First-principles data

Within HSE06@PBE, Be2YN2Cl [P-6m2] (+1.6% biaxial strain in the (0001) plane, other dimensions held) is found to have a calculated smallest direct gap of 3.154 eV.

zinc-blende ZnS [F-43m, no. 216] was studied in GGA-PBE, where its calculated smallest direct gap equals 2.185 eV. Experiment gives ZnS (F-43m) a band gap of 3.54 eV (β, 300 K).

SnZn3Ti4O12 [Im-3, no. 204] was studied in GGA-PBEsol, where its calculated smallest direct gap equals 1.276 eV.

rutile TiO2 was studied in GW (G0W0 from PBE), where its calculated smallest direct gap equals 3.263 eV. When it is measured, the smallest direct gap is 3.2 eV (rutile).

K3LiCr2O8 [P-3m1, no. 164] was studied in GGA-PBE, where its calculated smallest direct gap equals 2.822 eV.

Within GGA-PBEsol, cubic CsSnBr3 (+1% equibiaxial strain in (110)) is found to have a calculated smallest direct gap of 0.247 eV.

Within GW (G0W0 from PBE), tausonite (SrTiO3) (-3% equibiaxial strain in (001)) is found to have a calculated smallest direct gap of 3.652 eV. Experimentally, unstrained SrTiO3 (cubic perovskite, Pm-3m) has a smallest direct gap of 3.75 eV (Γ-Γ).

baddeleyite-type NbNO [P2_1/c, no. 14] (+3% equibiaxial strain in (001)) was studied in GGA-PBEsol, where its calculated smallest direct gap equals 1.562 eV. Experiment gives NbNO (P21/c) an optical gap of 2.1 eV (at an unstated temperature, on a film).

Zn4Se3Te [Cm, no. 8] was studied in HSEsol, where its calculated smallest direct gap equals 1.980 eV.

BaSrTi2O6 [Pmm2, no. 25] (P = 6 GPa) was studied in GGA-PBEsol, where its calculated smallest direct gap equals 2.075 eV. In the lab, BaSrTi2O6 (alloy, Pm-3m) shows a smallest direct gap of 3.96 eV (film, optical transmittance).

GaAlN2 [P4/mmm, no. 123] was studied in GW (G0W0 from PBE), where its calculated smallest direct gap equals 3.203 eV.

Within r²SCAN+D3(BJ), Zr4HfO10 [R-3m, no. 166] (P = 12 GPa) is found to have a calculated smallest direct gap of 4.458 eV.

Li4NCl [R-3m, no. 166] (-1% equibiaxial strain in (0001)) was studied in HSE06@PBE, where its calculated smallest direct gap equals 3.137 eV.

wurtzite AlSb [P63mc] was studied in GW (G0W0 from PBE), where its calculated smallest direct gap equals 1.663 eV. In the lab, AlSb (F-43m) shows a smallest direct gap of 2.3 eV.

Sr2GaTaO6 [I4/m, no. 87] (under uniaxial strain of -2% in the [001] direction) was studied in GGA-PBEsol, where its calculated smallest direct gap equals 4.101 eV.

Within B3LYP, CuGaSSe [Cc, no. 9] (-1.2% equibiaxial strain in (100)) is found to have a calculated smallest direct gap of 1.847 eV. Experiment gives unstrained CuGaSSe (I-42d) an optical gap of 1.92 eV (temperature not clearly stated, probably 77 K, absorption).